Simulation summary

* Ir₂Sr₂O₇ (Fd3̄m), neutral missing strontium atom, supercell size: 44 atoms: PBEsol average DOS within approximately ±0.4 eV of the Fermi level 0.695 states/eV per atom, degree of spin polarisation around E_F -11.55 %, maximum atom-resolved spin moment 0.535 Bohr magnetons
* Sn2HgS3 (I4/mmm): HSE06 average DOS within approximately ±0.4 eV of the Fermi level 0.219 states/eV per atom
* AlFe₂B₂ (P4/mbm): r2SCAN average DOS within approximately ±0.4 eV of the Fermi level 0.152 states/eV per atom, degree of spin polarisation around E_F 40.97 %, maximum atom-resolved spin moment 1.605 Bohr magnetons [lab value: AlFe2B2 (Cmmm): ordered moment 1.19 μB (powder, for Fe, 2 K, saturation magnetization per Fe atom)]
* WCs₂OBr₂Cl₃ (Fmm2): r2SCAN (remark: doubtful: the average over energy may be far from the value at the Fermi level itself, and can even change the other way) average DOS within approximately ±0.4 eV of the Fermi level 0.288 states/eV per atom
* Sn₃Rh₅ (Cmmm), indium substituting for tin (8-fold site), substitution level 1/12: HSE06 average DOS within approximately ±0.4 eV of the Fermi level 0.366 states/eV per atom
* Zr3NbC2N2 (P-6m2), W substituting for Nb, 1 in 4: r2SCAN average DOS within approximately ±0.4 eV of the Fermi level 0.299 states/eV per atom
* NbTa₆ (R3̄), neutral niobium-on-tantalum antisite defect, supercell size: 35 atoms: r2SCAN+SOC average DOS within approximately ±0.4 eV of the Fermi level 1.318 states/eV per atom
* PdRuAs (F4̄3m), phosphorus substituting for arsenic, substitution level 1/16: r2SCAN average DOS within approximately ±0.4 eV of the Fermi level 0.477 states/eV per atom
* Zr₃O (R3̄c), tin substituting for zirconium, substitution level 1/24: r2SCAN average DOS within approximately ±0.4 eV of the Fermi level 0.567 states/eV per atom
* Al₄Mo₁₁Nb (I4̄2m): vdW-DF3-opt1 average DOS within approximately ±0.4 eV of the Fermi level 0.425 states/eV per atom
* Zr2Si (I4/mcm), Na substituting for Si, 6.25% Na: HSE06 average DOS within approximately ±0.4 eV of the Fermi level 0.402 states/eV per atom
* AlZn₄Au₃Ba₂ (P4̄m2), neutral missing aluminum atom, supercell size: 40 atoms: r2SCAN average DOS within approximately ±0.4 eV of the Fermi level 0.477 states/eV per atom